- TiTa2W3 (space group P2/m): PBEsol electron-phonon resistivity at 300 K 14 μΩ·cm
- La$_2$Mg$_3$Sr (space group #123): MACE-MPA-0 (machine-learned potential) single-crystal elastic constant C44 27.68 GPa, Poisson's ratio (Voigt–Reuss–Hill average) 0.256
- PtRhMoW (space group #47): PBEsol atomic volume 15 A^3/atom
- SnGeSe4 (space group C2/m), -0.75% biaxial strain in the (100) plane: mBJ theoretical direct gap E$_g$,dir 0.932 eV
- AgCNS (space group #58): PET-OMat-S (machine-learned potential) heat of formation 0.2 eV/atom [measured: AgCNS (C2/c): formation enthalpy 21 kcal/mol]
- W$_8$TaZr (space group #2): r2SCAN (remark: without LO-TO splitting) highest phonon wavenumber at q = 0 (without LO–TO splitting) 275 cm-1
- Y2Fe4SiGe3 (space group Amm2): PET-OMat-S (machine-learned potential) K$_0$ 115 GPa
- RhPdCa$_2$ (space group #225): r2SCAN electron-phonon resistivity at 300 K 4 μΩ·cm
- 6H-SiC, P = 2.5 GPa: Tersoff (force field) atomic volume 10 A^3/atom [measured: SiC (6-layer polytype, P63mc) at ambient pressure: volume 10.36 Å³/atom (diffraction)]
- Co$_2$LaGe$_2$ (space group #139): r²SCAN+SOC atomic volume 17 A^3/atom
- ordered CaS$_{0.25}$Se$_{0.75}$ (space group #123): PBEsol heat of formation -2.1 eV/atom
- Cu$_3$PdHg$_2$ (space group #164): r2SCAN density ρ 12.87 g/cm³, average distance from each atom to its closest neighbor 2.656 Å, lattice constant a 4.384 Å, unit cell dimension c 5.414 Å, mean interatomic distance between palladium and its 8 nearest neighbouring atoms 2.708 Å, mean interatomic distance between mercury and its 8 nearest neighbouring atoms 2.688 Å
- ordered Cs$_{0.5}$K$_{0.5}$HS (space group #6), +2% isotropic strain within the (100) plane: r²SCAN+SOC theoretical direct gap E$_g$,dir 3.445 eV
- GaIn$_5$P$_4$Sb$_2$ (space group #21), under uniaxial strain of +1% in the [010] direction: HSE06 theoretical bandgap 0.6 eV
- ZrSnNa$_2$SeS$_3$ (space group #6): PBEsol K$_0$ 43 GPa
- Pt$_5$IrNb$_2$ (space group #139), under uniaxial strain of -2% in the [100] direction: BEEF-vdW DOS near E$_F$ (about ±0.2 eV) 1.003 states/eV per atom, E$_{strained}$ − E$_{unstrained}$ 6.488 meV/atom, uniaxial stress (tension positive) -6.752 GPa